formula, space group, system, measured, theory, remark, result
K3MgMn2F9, P4/mmm, -, -, PBE+U, -, lattice constant a 4.201 Å; lattice constant c 12.57 Å
lanthanum manganese aluminum oxide (La2MnAlO6), "P4/mmm, #123", P = 5 GPa, -, PBE, -, lattice constant a 3.832 Å; lattice constant c 7.606 Å; density 6.777 g/cm³; mean distance to the nearest neighbour 2.055 Å
sodium lithium fluoride (NaLi2F3), "Immm, #71", P = 6 GPa, -, PBEsol, -, lattice constant a 2.868 Å; lattice constant b 4.226 Å; lattice constant c 8.766 Å; density 2.934 g/cm³; mean distance to the nearest neighbour 1.970 Å; shortest distance from Na to its first shell of neighbours 2.113 Å
WPb2, P6222, -, -, PBEsol, -, lattice constant a 5.449 Å; lattice constant c 7.535 Å; density 15.38 g/cm³; mean distance to the nearest neighbour 2.952 Å
hafnium vanadium nitride (HfVN2), "P4/mmm, #123", -, -, PBE, doubtful, lattice constant a 3.090 Å; lattice constant c 4.375 Å; density 10.23 g/cm³; mean distance to the nearest neighbour 2.185 Å
intermetallic Ti2MnOs, "Fm-3m, #225", -, -, PBE, -, lattice constant a 6.091 Å; density 10.02 g/cm³; mean distance to the nearest neighbour 2.638 Å; shortest distance from Mn to its first shell of neighbours 2.638 Å; longest distance from Mn to its first shell of neighbours 2.638 Å
Heusler MnPd2Sb, Fm-3m, -, a = 6.424 Å (L2_1), PBE, -, lattice constant a 6.475 Å; density 9.530 g/cm³; mean distance to the nearest neighbour 2.804 Å
ordered Sn1.5Ge1.5N4, "P-6, #174", "biaxial ε∥ = +2%, (0001) plane", -, PBE, -, lattice constant a 8.682 Å; lattice constant c 3.257 Å; density 5.359 g/cm³; mean distance to the nearest neighbour 1.927 Å; shortest distance from Sn to its first shell of neighbours 2.027 Å; longest distance from Sn to its first shell of neighbours 2.109 Å
hcp lithium, "P63/mmc, #194", -, "a = 3.111 Å (β (A3, hcp), below 78 K), density 0.544 g/cm³ (hcp, 78 K, X-ray diffraction)", PBE, -, lattice constant a 3.029 Å; lattice constant c 5.072 Å; density 0.572 g/cm³; mean distance to the nearest neighbour 3.029 Å; shortest distance from Li to its first shell of neighbours 3.029 Å; longest distance from Li to its first shell of neighbours 3.080 Å
lithium lanthanum copper oxide (LiLa4CuO8), "Cmmm, #65", +0.8% axial strain in the [100] direction, "LiLa4CuO8 (Cmmm): a = 5.251, b = 13.154, c = 5.252 Å (diffraction, on the paper's own axes)", LDA, -, lattice constant a 5.218 Å; lattice constant b 12.97 Å; lattice constant c 5.156 Å; density 7.176 g/cm³; mean distance to the nearest neighbour 2.105 Å; shortest distance from Cu to its first shell of neighbours 1.797 Å
Mg3Al2N4, C2/c, +3% uniaxial strain along [001], unstrained Mg3Al2N4 (hexagonal): density 3.05 g/cm³, PBE, -, lattice constant a 9.991 Å; lattice constant b 7.176 Å; lattice constant c 5.656 Å; density 2.997 g/cm³; mean distance to the nearest neighbour 1.996 Å; shortest distance from Al to its first shell of neighbours 1.896 Å
ordered Ge0.25Si0.75, "P3m1, #156", P = 8 GPa, -, PBEsol, -, lattice constant a 3.771 Å; lattice constant c 18.72 Å; density 3.389 g/cm³; mean distance to the nearest neighbour 2.310 Å; shortest distance from Si to its first shell of neighbours 2.301 Å; longest distance from Si to its first shell of neighbours 2.355 Å
TiHfO4, Cmmm, +1.6% biaxial strain in the (001) plane, unstrained TiHfO4 (Pbcn): density 7.21 g/cm³, PBEsol, -, lattice constant a 6.728 Å; lattice constant b 6.783 Å; lattice constant c 3.062 Å; density 6.901 g/cm³; mean distance to the nearest neighbour 1.999 Å; shortest distance from O to its first shell of neighbours 1.986 Å
strontium tin hafnium oxide (SrSnHf2O6), "P4/mmm, #123", P = 2 GPa, -, PBEsol, -, lattice constant a 4.098 Å; lattice constant c 8.200 Å; density 7.952 g/cm³; mean distance to the nearest neighbour 2.216 Å
ordered W0.25Mo0.75S2, "P-6m2, #187", +0.75% axial strain in the [11-20] direction, -, PBE+D3(BJ), -, lattice constant a 3.151 Å; lattice constant c 24.14 Å; density 5.796 g/cm³; mean distance to the nearest neighbour 2.399 Å; shortest distance from W to its first shell of neighbours 2.404 Å; longest distance from W to its first shell of neighbours 2.411 Å
indium gallium aluminum nitride (InGaAl2N4), "Pm, #6", "biaxial ε∥ = +2.4%, (010) plane", -, PBEsol, -, lattice constant a 5.379 Å; lattice constant b 3.172 Å; lattice constant c 5.751 Å; density 4.984 g/cm³; mean distance to the nearest neighbour 1.949 Å; shortest distance from N to its first shell of neighbours 1.890 Å
SeBr, Aea2, +1.6% biaxial strain in the (010) plane, "SeBr (Aea2): a = 14.069, b = 6.744, c = 5.309 Å (diffraction, on the paper's own axes)", rev-vdW-DF2, -, lattice constant a 15.40 Å; lattice constant b 6.333 Å; lattice constant c 4.800 Å; density 4.508 g/cm³; mean distance to the nearest neighbour 2.399 Å; shortest distance from Br to its first shell of neighbours 2.464 Å
Ag2HOI, "Pnma, #62", -, -, PBEsol, doubtful, lattice constant a 10.68 Å
Ga8P7As, R3, -, -, PBEsol, -, lattice constant a 9.452 Å; lattice constant c 11.56 Å; density 4.730 g/cm³; mean distance to the nearest neighbour 2.337 Å; shortest distance from P to its first shell of neighbours 2.326 Å; longest distance from P to its first shell of neighbours 2.412 Å
orthorhombic Ni3Sb, -, -1% axial strain in the [001] direction, "Ni3Sb (Pmmn): a = 4.301, b = 5.35, c = 4.526 Å (diffraction, on the paper's own axes)", PBE, -, lattice constant a 4.294 Å; lattice constant b 5.359 Å; lattice constant c 4.499 Å; density 9.555 g/cm³; mean distance to the nearest neighbour 2.578 Å; shortest distance from Ni to its first shell of neighbours 2.572 Å
CsLaSn2O6, I-42m, -, -, PBEsol, -, lattice constant a 5.759 Å; lattice constant c 8.396 Å; density 7.219 g/cm³; mean distance to the nearest neighbour 2.208 Å
PbZrO3, P4mm, -, PbZrO3 (Pbam): density 8.3 g/cm³, PBEsol, -, lattice constant a 4.117 Å; lattice constant c 4.254 Å; density 7.977 g/cm³; mean distance to the nearest neighbour 2.134 Å
magnesium tin bromide (Mg2SnBr6), -, 2D form, -, PBE, -, lattice constant a 3.997 Å; lattice constant b 21.38 Å; mean distance to the nearest neighbour 2.735 Å; height between the outermost atoms 3.279 Å; shortest distance from Br to its first shell of neighbours 2.684 Å; longest distance from Br to its first shell of neighbours 3.012 Å
hafnium tin oxide (HfSnO4), "Cm, #8", -, -, r2SCAN, -, lattice constant a 13.02 Å; lattice constant b 3.968 Å; lattice constant c 6.940 Å; density 6.991 g/cm³; mean distance to the nearest neighbour 1.989 Å; β of the conventional cell 106.8 °